Calculated properties

Formula, Space group, System, Theory, Remark, Result, experiment
Cu3O2F2(010) surface, P2_1/c, 6.0 Å thick film, r2SCAN, doubtful: two programs disagree under PBEsol, maximum local spin moment 0.693 μB, -
MnAlTe4, P2/m, "two-dimensional crystal, 2-layer stack", HSE06, -, maximum local spin moment 3.864 μB, -
BaZrSiO5, C2/c, "neutral H interstitial, 32-atom cell", TM, "doubtful: differences from other cells or methods may come from unequal k-meshes, smearings or other settings", maximum local spin moment 0.304 μB, -
wolframite-type scandium tantalate, -, "Se substituting for Sc (SeSc), 1/4 substitution", DD-r²SCANH, doubtful: the result may have an error that comes from the set-up or the analysis, maximum local spin moment 0.281 μB, -
manganese orthogermanate, -, "(010)-cut slab, roughly 14 Å in thickness, outermost Mn sites occupied by Co", HISS, -, maximum local spin moment 4.382 μB, -
α-NiMoO4, C2/m, -, PBEsol+SOC, -, maximum local spin moment 1.512 μB; maximum absolute site-resolved orbital moment m_orb 0.149 μB, "ordered moment 1.62 μB (for Ni, 1.5 K, neutron powder diffraction)"
MoGe2O6, C2/c, -, HSE06, -, maximum local spin moment 1.219 μB, -
Co7Ge3Si, P3m1, "Cu substituting for Co (CuCo) (next to 6 Co, 2 Ge and 3 Si), 1/21 substitution", r2SCAN, -, maximum local spin moment 1.807 μB, -
CsCuF3, P4/mbm, "(101) surface, 6.7 Å film", r2SCAN, -, maximum local spin moment 0.769 μB, -
MnBiS2Cl(010) surface, Pnma, 5.7 Å thick film, PBEsol, not the ground state, maximum local spin moment 4.184 μB, -
K2MnH6(110) surface, Fm-3m, 5.7 Å thick film, HSE06, -, maximum local spin moment 2.666 μB, -
cubic rubidium hexafluorotitanate, -, "S substituting for F (SF), 1/24 substitution", HISS, doubtful: the result may have an error that comes from the set-up or the analysis, maximum local spin moment 0.687 μB, -
plutonium trichloride(0001) surface, P6_3/m, 6.2 Å thick film, MVS, -, maximum local spin moment 4.968 μB, -
Cd4FeOSe4, I-4, -, HSE06, -, maximum local spin moment 3.529 μB, -
RbCrSe2(11-20) surface, P-3m1, 3.8 Å thick film, optB86b-vdW+U+SOC, -, maximum local spin moment 3.303 μB; maximum absolute site-resolved orbital moment m_orb 0.014 μB, -
IrNiO4(001) surface, P2/c, 5.0 Å thick film, HISS, -, maximum local spin moment 1.653 μB, -
Ba2PoMnO6, Fm-3m, -, PBEsol, not the ground state, maximum local spin moment 2.567 μB, -
Si, C2/m, "neutral Si vacancy (site 2 of 3), 54-atom cell", DD-r²SCANH, -, maximum local spin moment 0.232 μB, -
Tl2MnCl2Br4, I4/mmm, -, PBEsol, -, maximum local spin moment 2.789 μB, -
Ag2Cu2TeO6(010) surface, C2/m, 13.2 Å thick film, r2SCAN, not the ground state, maximum local spin moment 0.663 μB, -
iron indium sulfide(101) surface, I-42m, 9.9 Å thick film, HSE06, -, maximum local spin moment 3.363 μB, -
K2VCl3F(010) surface, Immm, 4.9 Å thick film, HSE12s, not the ground state, maximum local spin moment 2.440 μB, -
Co4B6O13, I-43m, -, PBEsol, not the ground state, maximum local spin moment 2.446 μB, -
cobalt(II) fluorosulfate, P-3, "two-dimensional crystal, 1 layer thick", SOGGA, -, maximum local spin moment 2.639 μB, -
americium(III) chloride, P6_3/m, -, TASK, -, maximum local spin moment 6.155 μB, -
kesterite Cu2ZnGeTe4, -, "W substituting for Cu (WCu) (site 2 of 2), 1/8 substitution", PBEsol, -, maximum local spin moment 0.629 μB, -
BaFeTeO6, P312, "(11-20) surface, 10.2 Å film", HLE16, -, maximum local spin moment 3.505 μB, -
CsMnAs, P4/nmm, -, HSE06, -, maximum local spin moment 4.126 μB, -
BaLaNiBiO6, Cm, "neutral O vacancy defect (VO) (site 3 of 4), 30 atoms/cell", r2SCAN, -, maximum local spin moment 1.612 μB, -
SrMoF6(110) surface, I4/m, 4.3 Å thick film, HSE06, -, maximum local spin moment 1.738 μB, -
chromium selenide bromide, -, two-dimensional crystal, PBEsol, -, maximum local spin moment 2.901 μB, -
La2ZnVO6, R-3, -, HSE12, -, maximum local spin moment 0.842 μB, -